PBEsol run on In4HgSb4Se [R3m, rhombohedral] (remark: without LO-TO splitting) finished: maximum zone-center phonon frequency (no LO-TO splitting) = 201 cm⁻¹
PBEsol run on MoHfGe [Pnma, orthorhombic], (010) biaxial strain, ε_∥ = +1%, ε_⊥ = 0 (remark: without LO-TO splitting) finished: maximum zone-center phonon frequency (no LO-TO splitting) = 300 cm⁻¹
Stillinger-Weber (force field) run on ordered CdS0.25Se0.5Te0.25 [R3m, rhombohedral] (remark: without LO-TO splitting) finished: maximum zone-center phonon frequency (no LO-TO splitting) = 351 cm⁻¹
HSE06 run on Hf8CN [Fm-3m, cubic] (remark: without LO-TO splitting) finished: maximum zone-center phonon frequency (no LO-TO splitting) = 540 cm⁻¹
r2SCAN run on Ga3Ir4Ge [P4/mmm, tetragonal] (remark: without LO-TO splitting) finished: maximum zone-center phonon frequency (no LO-TO splitting) = 237 cm⁻¹
PBEsol run on ZnPbSe2 [Cm, monoclinic] (remark: without LO-TO splitting) finished: maximum zone-center phonon frequency (no LO-TO splitting) = 221 cm⁻¹
r2SCAN run on Al2B5N6P [R3m, rhombohedral], (0001) biaxial strain, ε_∥ = +3%, ε_⊥ = 0 (remark: without LO-TO splitting) finished: maximum zone-center phonon frequency (no LO-TO splitting) = 1179 cm⁻¹
PBEsol run on Ni3Zr5 [P4/mmm, tetragonal], same cell size and shape as Ti5Ni3 (remark: without LO-TO splitting) finished: maximum zone-center phonon frequency (no LO-TO splitting) = 296 cm⁻¹
PET-OMat-S+D3(BJ) (machine-learned potential) run on AlRhTiMg [F-43m, cubic] (remark: without LO-TO splitting) finished: maximum zone-center phonon frequency (no LO-TO splitting) = 371 cm⁻¹
PBEsol run on Y2AgGa [Amm2] (remark: without LO-TO splitting) finished: maximum zone-center phonon frequency (no LO-TO splitting) = 187 cm⁻¹
r2SCAN run on InCd2CuSe4 [Cm, monoclinic] (remark: without LO-TO splitting) finished: maximum zone-center phonon frequency (no LO-TO splitting) = 205 cm⁻¹
PBEsol run on Cs3F2Br [P-3m1, trigonal] (remark: without LO-TO splitting) finished: maximum zone-center phonon frequency (no LO-TO splitting) = 197 cm⁻¹
r2SCAN run on Ni8Pd [I4/mmm, tetragonal] (remark: without LO-TO splitting) finished: maximum zone-center phonon frequency (no LO-TO splitting) = 278 cm⁻¹
r2SCAN run on Al2Fe3Ge [P-3m1, trigonal], same cell size and shape as Fe3Al2Si (remark: without LO-TO splitting) finished: maximum zone-center phonon frequency (no LO-TO splitting) = 409 cm⁻¹
r2SCAN run on Mg2HgZn2Se5 [I-4m2], at 1.5 GPa (remark: without LO-TO splitting) finished: maximum zone-center phonon frequency (no LO-TO splitting) = 344 cm⁻¹
PBEsol run on Pb3La6O2 [I4/mmm, tetragonal] (remark: without LO-TO splitting) finished: maximum zone-center phonon frequency (no LO-TO splitting) = 281 cm⁻¹
PET-OMAD-S (machine-learned potential) run on Ni2LaSi2 [I4/mmm, tetragonal] (remark: without LO-TO splitting) finished: maximum zone-center phonon frequency (no LO-TO splitting) = 334 cm⁻¹
r2SCAN run on molybdenum monophosphide (MoP) [P-6m2, hexagonal], (11-20) biaxial strain, ε_∥ = +3%, ε_⊥ = 0 (remark: without LO-TO splitting) finished: maximum zone-center phonon frequency (no LO-TO splitting) = 375 cm⁻¹ [observed: unstrained MoP (P-6m2): highest zone-centre phonon 409 cm⁻¹ (single crystal, Raman at room temperature)]
PBEsol run on B20 nickel monosilicide [P213, cubic], uniaxial [001] strain of +2.4%, laterally clamped (remark: without LO-TO splitting) finished: maximum zone-center phonon frequency (no LO-TO splitting) = 369 cm⁻¹ [observed: NiSi (Pnma): highest zone-centre phonon 398 cm⁻¹ (film, Raman scattering at room temperature)]
HSE06 run on Cd5OS4 [I-4m2] (remark: without LO-TO splitting) finished: maximum zone-center phonon frequency (no LO-TO splitting) = 357 cm⁻¹
rVV10 run on elemental phosphorus (P) [P2/m, monoclinic], uniaxially strained by +1% along [010] (remark: without LO-TO splitting) finished: maximum zone-center phonon frequency (no LO-TO splitting) = 443 cm⁻¹ [observed: unstrained P (orthorhombic A17 black phosphorus, Cmce): highest zone-centre phonon 467 cm⁻¹ (Raman)]
PBEsol run on InNaAg2I4 [P2/m, monoclinic], same cell size and shape as K2NaInI4 (remark: without LO-TO splitting) finished: maximum zone-center phonon frequency (no LO-TO splitting) = 113 cm⁻¹
SevenNet-0 (machine-learned potential) run on SrSnO2 [Pmmn] (remark: without LO-TO splitting) finished: maximum zone-center phonon frequency (no LO-TO splitting) = 616 cm⁻¹
PBEsol run on Lu4PbBaO8 [Amm2, orthorhombic], +3% equibiaxial strain in (001) (remark: without LO-TO splitting) finished: maximum zone-center phonon frequency (no LO-TO splitting) = 540 cm⁻¹
MACE-MPA-0 (machine-learned potential) run on Ru4NiCo3 [Im-3m, cubic], same cell size and shape as Co3NiMn4 (remark: without LO-TO splitting) finished: maximum zone-center phonon frequency (no LO-TO splitting) = 266 cm⁻¹
PET-OMat-S (machine-learned potential) run on Ni2CuMo [I4/mmm, tetragonal] (remark: without LO-TO splitting) finished: maximum zone-center phonon frequency (no LO-TO splitting) = 250 cm⁻¹
HSE06 run on CuMoFr2I6 [Fm-3m, cubic], at 1 GPa (remark: not the ground state; without LO-TO splitting) finished: maximum zone-center phonon frequency (no LO-TO splitting) = 178 cm⁻¹
PBEsol run on ordered Mg0.5Cd0.25Hg0.25Se [I-4, tetragonal] (remark: without LO-TO splitting) finished: maximum zone-center phonon frequency (no LO-TO splitting) = 286 cm⁻¹
rev-vdW-DF2 run on CaSeS [Cmcm, orthorhombic] (remark: without LO-TO splitting) finished: maximum zone-center phonon frequency (no LO-TO splitting) = 340 cm⁻¹
PBEsol run on HgCs2GeS4 [C2, monoclinic], same cell size and shape as Cs2HgSnS4 (remark: without LO-TO splitting) finished: maximum zone-center phonon frequency (no LO-TO splitting) = 379 cm⁻¹
PBEsol run on Tl2Zn [I4/mcm, tetragonal], same cell size and shape as ZnIn2 (remark: without LO-TO splitting) finished: maximum zone-center phonon frequency (no LO-TO splitting) = 157 cm⁻¹
r2SCAN run on NiTiGe [P-6m2, hexagonal], same cell size and shape as TiIrGe (remark: without LO-TO splitting) finished: maximum zone-center phonon frequency (no LO-TO splitting) = 227 cm⁻¹